Calculated properties

Q: What does r2SCAN+rVV10 give for Ca4NaHO4 (space group I4/m)?
A: The volume is 13.8 Å³ per atom.

Q: What does DFT (PBE) give for C14 Os2Ce (space group P63/mmc)?
A: The volume is 18.5 Å³ per atom.

Q: What does DFT (PBE) give for NiAs-type IrSb?
A: The volume is 20.0 Å³ per atom.

Task: estimate the DFT (r2SCAN) result for PbAs2O6 (space group P63/mcm).
Answer: volume 12.7 Å³ per atom

Q: What does DFT (r2SCAN) give for spinel cadmium gallate?
A: The volume is 11.4 Å³ per atom.

Task: estimate the DFT (r2SCAN) result for double perovskite YNaCs2Br6.
Answer: volume 36.4 Å³ per atom
Experimentally, it has a volume of 36.12 Å³/atom (diffraction).

Q: What does rev-vdW-DF2 give for CdRb2F4 (space group I4/mmm)?
A: The volume is 19.6 Å³ per atom.

Q: What does DFT (PBE) give for W2BaP2 (space group I4/mmm) (no spin)?
A: The volume is 21.0 Å³ per atom.

Task: estimate the r2SCAN+rVV10 result for ThSb2 (space group P4/nmm).
Answer: volume 29.4 Å³ per atom
In the lab, it shows a volume of 28.97 Å³/atom (diffraction).

Q: What does DFT (r2SCAN) give for scandium nickel borocarbide (space group I4/mmm)?
A: The volume is 10.0 Å³ per atom.

Q: What does DFT (PBE) give for MoZrP (space group P-62m)?
A: The volume is 16.0 Å³ per atom.

Task: estimate the r2SCAN+rVV10 result for BiInAu3 (space group P21/c).
Answer: volume 22.2 Å³ per atom